{"formula": "zinc-blende CdTe", "sg": "#216", "case": "at 1.5 GPa", "xc": "GGA-PBEsol", "mh* (harmonic average over directions) [m0]": 0.147, "Voigt–Reuss–Hill shear modulus [GPa]": 13.27, "Hill-averaged Young's modulus [GPa]": 36.48, "elastic stiffness constant C11 [GPa]": 58.95, "elastic stiffness constant C12 [GPa]": 43.19, "experimental value": "CdTe (F-43m) at ambient pressure: hole mass = 0.72 mₑ (of the heavy hole), shear modulus = 14.2 GPa, C11 = 53.6 GPa (300 K); CdTe (cubic, F-43m) at ambient pressure: C12 = 36.8 GPa (single crystal); CdTe (zincblende, F-43m) at ambient pressure: Young's modulus = 37 GPa"}
{"formula": "cubic BAs", "sg": "#216", "xc": "GGA-PBE", "mh* (harmonic average over directions) [m0]": 0.231, "Voigt–Reuss–Hill shear modulus [GPa]": 125.0, "Hill-averaged Young's modulus [GPa]": 285.0, "elastic stiffness constant C11 [GPa]": 266.6, "elastic stiffness constant C12 [GPa]": 64.49, "elastic stiffness constant C44 [GPa]": 144.2, "experimental value": "shear modulus = 128 GPa (cubic), Young's modulus = 388 GPa (cubic, single crystal), C11 = 291 GPa (single crystal, 295 K, picosecond interferometry), C12 = 79.5 GPa (cubic, single crystal, 298 K), C44 = 149 GPa (cubic, single crystal, 298 K)"}
{"formula": "Sc2GaN3", "sg": "#139", "case": "-4.5% uniaxial strain along [001]", "xc": "mBJ", "mh* (harmonic average over directions) [m0]": 0.444}
{"formula": "BeZnS2", "sg": "#115", "case": "-3.6% uniaxial strain along [100], other dimensions held", "xc": "r²SCAN", "mh* (harmonic average over directions) [m0]": 0.457}
{"formula": "Cd2SSe", "sg": "P-4m2", "xc": "WC", "mh* (harmonic average over directions) [m0]": 0.178}
{"formula": "rock-salt NaCl", "case": "at 4 GPa", "xc": "SCAN", "mh* (harmonic average over directions) [m0]": 1.161}
{"formula": "elpasolite Cs2NaYF6", "sg": "#225", "xc": "GGA-PBEsol", "remark": "doubtful", "mh* (harmonic average over directions) [m0]": 8.719}
{"formula": "wurtzite CdS", "case": "at 4.5 GPa", "xc": "r²SCAN", "mh* (harmonic average over directions) [m0]": 0.387, "experimental value": "CdS (wurtzite, P63mc) at ambient pressure: hole mass = 0.8 m_e"}